First-principles data

| compound | space group | case | expt. | theory | result |
|---|---|---|---|---|---|
| Th3CdC | Pm-3m | - | - | r²SCAN, for the best-conducting or the mean polarisation | lowest plasmon energy (best-conducting or mean polarization) 9.12 eV |
| PtSbAs | P213 | - | - | r2SCAN | ρ 10.61 g/cm3; decomposition energy (negative if stable) 19 meV atom⁻¹; cohesion energy 4.24 eV/atom |
| KY2CuS4 | Cmcm, #63 | - | - | r2SCAN | ΔHf -1.94 eV/atom |
| Rb2TiSe3 | Cmcm, #63 | - | - | r²SCAN, of the electrons alone | refractive index n 2.338; optical anisotropy Δn 0.823 |
| NaLiMoO4 | I212121, #24 | non-spin-polarized | - | r2SCAN | ΔHf -2.26 eV/atom |
| Mg5Pt5Zn6Al4 | I-4 | - | - | r2SCAN | mean atomic volume 15.0 A^3/atom |
| Sr3MgGe2O8 | C2/c, #15 | - | - | r2SCAN | density of states effective mass of holes mdh 8.92 mₑ; mh* along the heaviest direction 15.91 mₑ |
| LiI | P63mc | - | LiI (Fm-3m): volume 27.00 Å³/atom (diffraction) | PBEsol | mean atomic volume 31.8 A^3/atom |
| ordered In0.5Ga0.5Te | Pm, #6 | - | - | derived from a calculation of effective masses (r²SCAN on HSE06+D3's structure, without spin-orbit coupling) | e–h directional contrast at the r²SCAN level 7.9 |
| Ba3TaCuAs4 | P212121, #19 | - | - | HSE06 | theoretical minimum vertical gap between the valence and conduction bands 1.33 eV; ρ 6.02 g/cm3; decomposition energy (negative if stable) 2 meV atom⁻¹ |
| Na2CuSb | Cmcm, #63 | - | - | r²SCAN+rVV10 | ΔHf -0.35 eV/atom |
| AgNbO2F2 | Pc, #7 | - | - | optB86b-vdW | mean atomic volume 14.2 A^3/atom |